First-principles data

We ran G0W0 with the Bethe-Salpeter equation (from r2SCAN) on quartz-type BPO4 and found that its G0W0-BSE energy of the first direct exciton is 10.16 eV and its computed excitonic binding energy entering the optical bandgap is 1.05 eV.
We ran G₀W₀@r2SCAN on LiBO2 [Pna21] (start: r²SCAN) and found that its min. Eg^dir (G0W0, r2SCAN start) is 11.97 eV and its r2SCAN-based G0W0 direct–fundamental gap difference is 0.38 eV. As measured, LiBO2 (P21/c) has an optical gap of 7.56 eV (vacuum-UV transmission cutoff).
When Ag3I2Br [Pmmm] is calculated with r2SCAN+rVV10, the mass density is 6.86 g cm⁻³, the energy relative to the most stable decomposition products is 14 meV atom⁻¹ and the cohesive energy is 2.63 eV per atom.
We ran r2SCAN on Tl2SnF6 [P-3m1] and found that its net spin moment is 0.0 Bohr magnetons per atom.
We ran PBE on RhBe3 [P63/mmc] and found that its computed bandgap is 0.0 eV.
We ran HSEsol on Mg3ZnTe4 [P-43m] and found that its net spin moment is 0.0 Bohr magnetons per atom.
We ran HSE06 on Tb2Cl5F [Pm] (remark: 4f levels left out) and found that its computed direct band gap is 5.32 eV.
When VReO6 [P1] is calculated with r2SCAN+rVV10, the B0 is 62 GPa.
When TlScZrS4 [C2/m] is calculated with r2SCAN+rVV10, the net spin moment is 0.0 Bohr magnetons per atom.
When CaNi4As4 [P4/mmm] is calculated with r2SCAN+rVV10, the cell volume per atom is 17 A^3/atom.
When Ni6GaGe [P-6m2] is calculated with r2SCAN+rVV10 (remark: the magnetic order is undecided), the largest site-resolved magnetic moment is 0.12 μ_B, the saturation magnetic polarisation Js is 0.07 T, the spin polarization ratio at the Fermi energy (absolute value) is 54 % and the energetic preference for ferromagnetism over the lowest-lying alternative ordering is 1 meV per magnetic atom.
When RbLuTiO4 [P4/nmm] is calculated with HSE06, the computed bandgap is 3.5 eV.